First-principles data

HSE03 gives CoAgP4 [P2_1/c, monoclinic] a calculated E_g of 0.00 eV.

In experiments on In0.75Ga0.25P (P63mc), the band gap is 1.6 eV (nanostructure, 10 K, photoluminescence assigned to band-to-band emission). PBE+D3(BJ) gives In3GaP4 [Pmm2] (+1.5% biaxial strain in the (001) plane) a calculated E_g of 0.74 eV.